Simulation summary

PbAl₂O₄ (space group Ama2, No. 40) / GGA-PBEsol / calculated band gap: 3.91 eV
InS (space group R3m, No. 160), ultrathin sheet, 1 layer / LAK / calculated band gap: 2.60 eV [experiment: bulk InS (orthorhombic, Pnnm): band gap 2.11 eV (single crystal, 10 K, optical absorption)]
TaMn (space group Cmmm) / PW91 / calculated band gap: 0.00 eV
MgZnO2, (110) film, about 8 Å thick ({100} on the underlying cubic axes), with Hg for the outermost Zn / LDA / calculated band gap: 0.00 eV
alpha-MnAs / r²SCAN / calculated band gap: 0.00 eV [experiment: band gap 0 eV (metallic, no gap)]
Mg₂Cl₃Br (space group P-6m2, No. 187) / GGA-PBEsol / calculated band gap: 2.85 eV
Ge4S2SeTe (space group Pm), sheet, 2 layers / HSE06@PBE / calculated band gap: 0.57 eV
In₃GaN₄ (space group Pm-3m, No. 221) / GGA-PBEsol / calculated band gap: 0.00 eV
GaAl2In2Sb5 (space group Cm) / GGA-PBEsol / calculated band gap: 0.33 eV
Ta₂O₅ (space group Cmmm, No. 65), (010) slab, 19.5 Å film / GLLB-SC / calculated band gap: 2.85 eV [experiment: Ta2O5 (phase not stated): band gap 4.0 eV (n-type)]
2H-ZnS, (11-20) slab, 3.8 Å film / HSE06@PBE / calculated band gap: 4.24 eV [experiment: bulk ZnS (2H, P63mc): band gap 3.91 eV (2 K, gap at Gamma)]
YAl₃N₄ (space group Pmmm, No. 47) / r2SCANh / calculated band gap: 2.82 eV
SnSi₂Ge₃ (space group I-4m2, No. 119) / HSE / calculated band gap: 0.87 eV
ScSn₂SbSe₅ (space group P3m1, No. 156) / HSE / calculated band gap: 0.70 eV
CuAu-ordered InGaP₂ (space group P-4m2, No. 115) / PBE+D4 / calculated band gap: 0.98 eV [experiment: Ga0.5In0.5P (alloy, F-43m): band gap 1.98 eV]
As₂Te₃ (space group C2/m, No. 12), ultrathin sheet, 2 layers / optB88-vdW / calculated band gap: 0.57 eV [experiment: bulk As2Te3 (C2/m): band gap 1.0 eV (298 K)]